Calculated properties

PW91 predicts that a slab cut parallel to the (10-10) plane of Ti (titanium) (about 13 Å thick, with Ta for the outermost Ti) has a calculated band gap of 0.00 eV.
DFT (LDA) predicts that the (0001) facet of gallium aluminum oxide (GaAlO3) in R-3 (4.5 Å film) has a calculated band gap of 2.63 eV. In experiments on GaAlO3 (alloy, R-3c), the band gap is 6.45 eV (film, XPS energy-loss onset).
DFT-PBEsol gives Ta3V3AsP5 in Cm a calculated band gap of 0.00 eV.
DFT (LDA) predicts that Pd4SnPbGe2 in Cc has a calculated band gap of 0.00 eV.
HSEsol predicts that the (11-20) PbSnSeTe surface in R3m (4.4 Å film) has a calculated band gap of 1.55 eV.
DFT-PBE gives ordered In0.4Al0.6P in Imm2 a calculated band gap of 1.59 eV.
DFT-HSE06 predicts that ordered GaP0.5Sb0.5 in P3m1 has a calculated band gap of 0.00 eV.
HSE06@PBE gives an isolated sheet of 2H-tungsten disulfide (1 layer) a calculated band gap of 2.35 eV. When WS2 (monolayer, P63/mmc) is measured, the optical gap is 2.01 eV (monolayer, 295 K, photoluminescence).